DFT results

1. rhombohedral HfZnP (space group R-3m): r²SCAN+rVV10 V/N 17 Å³/atom
2. tetragonal Y₂Ni₂S₅ (space group P4₂/m): r²SCAN+rVV10 V/N 19 Å³/atom
3. tetragonal SrV₄O₉ (space group P4/n): r²SCAN+U V/N 13 Å³/atom [experiment: volume = 13.19 Å³/atom (diffraction)]
4. triclinic CuFeHf₂O₆ (space group P-1): r²SCAN+U V/N 12 Å³/atom